| Compound | Space group | Case | measured | Theory | Result |
|---|---|---|---|---|---|
| Ni₄YCaSi₄ | P4/mmm, No. 123 | - | - | r2SCAN meta-GGA | density 5.29 g/cm³; energy above competing phases 2 meV/atom; cohesive energy 5.11 eV/atom; states at Fermi level 0.53 per eV per atom |
| GaIn₅Pt₃Rb | R3̄m, No. 166 | - | - | r2SCAN+rVV10 | energy of formation -0.52 eV per atom |
| Pt₇OsRu₈VSc₁₅ | Cm, No. 8 | - | - | r2SCAN meta-GGA | energy of formation -0.93 eV per atom |
| B-Ta2O5 | C2/c | - | Ta2O5 (phase not stated): density = 7.93 g/cm³ (298 K), cohesive energy = 7.16 eV per atom (atomization enthalpy at 298 K, from measured heats, thermochemical cycle) | r2SCAN meta-GGA | density 8.75 g/cm³; energy above competing phases -112 meV/atom; cohesive energy 7.39 eV/atom |
| La2RuAl3 | P63/mmc | - | - | r2SCAN meta-GGA | density 6.02 g/cm³; energy above competing phases -3 meV/atom; cohesive energy 4.73 eV/atom; states at Fermi level 0.29 per eV per atom |
| Co₃Fe₂ | I4/mmm, No. 139 | (001) surface plane | - | r2SCAN meta-GGA | surface energy 2.82 J/m² |
| HgXe35 | P-6m2 | - | - | rev-vdW-DF2 | energy of formation -0.15 eV per atom |
| MoTi₁₅CuBi₁₅O₅₆ | C2, No. 5 | - | - | HSE06 hybrid DFT | calculated band gap with spin-orbit coupling 1.73 eV |
| Li8TlBi2InO12 | P2 | - | - | r2SCAN meta-GGA | density 6.46 g/cm³; energy above competing phases 20 meV/atom; cohesive energy 3.96 eV/atom |
| Ga₃Zn₅Th₈Si₁₀ | P3m1, No. 156 | - | - | r2SCAN meta-GGA | bulk modulus 106 GPa |
| Sc₃Gd₁₃O₂₄ | R3̄, No. 148 | site: Gd1 | - | PBEsol, at the ground state's structure | estimated depth of Ce³⁺'s 5d level below the conduction band 0.84 eV |
| AlAgTa | P2/m, No. 10 | - | - | r2SCAN meta-GGA | density 10.41 g/cm³; energy above competing phases 79 meV/atom; cohesive energy 4.95 eV/atom; states at Fermi level 0.42 per eV per atom |
| BeZnS₂ | R3m, No. 160 | - | - | r2SCAN meta-GGA | volume 17.0 Å³ per atom |
| NiZrGe | Pnma, No. 62 | (210) surface plane, spin polarisation off | - | r2SCAN meta-GGA | work function 4.26 eV |
| Sr₃CuO₆ | P2₁/c, No. 14 | - | - | r2SCAN+U+rVV10 | density 4.87 g/cm³; energy above competing phases 20 meV/atom |
| SrCaLaTaO6 | P21 | - | - | HSE06 hybrid DFT | calculated band gap 5.88 eV |
| PdRe₃Ta₄ | P4/mmm, No. 123 | - | - | r2SCAN meta-GGA | volume 16.3 Å³ per atom |
| ordered MgTe₀.₅Se₀.₅ | I4̄2d, No. 122 | - | - | r2SCAN meta-GGA | density 3.55 g/cm³; energy above competing phases 14 meV/atom; cohesive energy 3.31 eV/atom |
| In₃Ir₂Rh₄SbS₄ | P2, No. 3 | - | - | HSE06 hybrid DFT | calculated least direct gap 0.80 eV; calculated band gap with spin-orbit coupling 0.29 eV; density 9.32 g/cm³; energy above competing phases 24 meV/atom |
| ordered Hf₀.₂₅Zr₀.₇₅O₂ | P4̄m2, No. 115 | - | - | r2SCAN meta-GGA | bulk modulus 187 GPa |
| Ba3Bi2Al2O3 | R32 | - | - | r2SCAN meta-GGA | volume 27.7 Å³ per atom |
| Na₃AlH₂P₂O₉ | C2/m, No. 12 | - | - | r2SCAN meta-GGA | net moment 0.00 μB per atom |
| Sn₇RhGa₁₅PdO₄₀ | P1, No. 1 | - | - | r2SCANh | calculated band gap with spin-orbit coupling 2.07 eV; density 5.95 g/cm³; energy above competing phases 104 meV/atom |
| Sr2WO5 | Pnma | - | Sr2WO5 (Pna21): band gap = 4.0 eV (powder, UV-vis diffuse reflectance) | r2SCANh | calculated band gap 4.20 eV |